{"formula": "C6H10N8O12Sr", "sg": "C2/c", "xc": "r²SCAN+rVV10", "⟨q_Bader⟩(Sr) [e]": 1.72, "⟨q_Bader⟩(C) [e]": 0.97, "⟨q_Bader⟩(O) [e]": -0.75, "⟨q_Bader⟩(N) [e]": -0.48, "⟨q_Bader⟩(H) [e]": 0.53}
{"formula": "RbCdInI₄", "sg": "#11", "xc": "r²SCAN+rVV10", "number of electrons in occupied 4p states per Rb atom": 6.0, "occupied Rb 4p band center relative to the valence band maximum [eV]": -10.28, "number of electrons in occupied 4d states per Cd atom": 10, "occupied Cd 4d band center relative to the valence band maximum [eV]": -7.99, "number of electrons in occupied 5s states per In atom": 2.0, "occupied In 5s band center relative to the valence band maximum [eV]": -2.50}
{"formula": "spinel magnesium thioaluminate", "measured": "MgAl2S4 (Pnma): volume = 19.10 Å³/atom (diffraction)", "xc": "r2SCAN", "V/N [Å^3/atom]": 19}
{"formula": "Mg₁₆PtAl₁₂", "sg": "#8", "xc": "r2SCAN", "compression modulus [GPa]": 57}
{"formula": "SrNiRuGa₂", "sg": "#119", "xc": "r2SCAN", "V/N [Å^3/atom]": 19}
{"formula": "Nd₂(CN₂)₃ (neodymium carbodiimide)", "sg": "#12", "xc": "r2SCAN", "splitting of the top two valence bands [eV]": 0.37}
{"formula": "Au₅Zn₂Al₂", "sg": "#12", "xc": "r2SCAN", "volume-normalized absorption cross section of a small nanosphere in water (400–700 nm) [μm²/μm³]": 12, "volume-normalized absorption cross section of a small nanosphere in water (700–1350 nm) [μm²/μm³]": 2.4}
{"formula": "In₆Sn₂Bi", "sg": "#15", "xc": "r2SCAN", "⟨q_Bader⟩(In) [e]": 0.12, "⟨q_Bader⟩(Sn) [e]": -0.22, "⟨q_Bader⟩(Bi) [e]": -0.30}